First-principles data

Calculations on Rb2Li10Ca7B48F12 (P4/mmm) with r2SCAN+rVV10 yield a calculated band gap E_g of 0.00 eV.

Calculations on FeTe2 (C2/m) with r2SCAN yield a calculated band gap E_g of 0.00 eV. Experiment gives FeTe2 (Pnnm) a band gap of 0.35 eV (electrical transport).

With r2SCAN, we obtain for Zr5B3 (Cmcm) a calculated band gap E_g of 0.00 eV.

With r2SCAN, we obtain for RhAl2Si (Pnma) (no spin) a calculated band gap E_g of 0.00 eV.

With r2SCAN+rVV10, we obtain for Ga3SbAs2 (I-4m2) (remark: without spin-orbit coupling) a calculated band gap E_g of 0.11 eV.

Calculations on CaZnUO5 (I4/mmm) with r2SCAN yield a calculated band gap E_g of 1.70 eV.

Calculations on NaFeCr4S8 (F-43m) with HSE06 yield a calculated band gap E_g of 1.55 eV.

Calculations on LaTiSbS6 (Pmc21) with r2SCAN+rVV10 yield a calculated band gap E_g of 0.61 eV.

Calculations on SbAsSe4 (C2) with r2SCAN+rVV10 yield a calculated band gap E_g of 0.90 eV.

Calculations on Tl8BaSnTe6 (I4/m) with HSE06 yield a calculated band gap E_g of 0.70 eV.

With r2SCAN, we obtain for Sc10ZrO2N10 (C2/m) a calculated band gap E_g of 0.77 eV.

With HSE06, we obtain for Cs2PtI4Cl2 (C2/m) a calculated band gap E_g of 1.28 eV.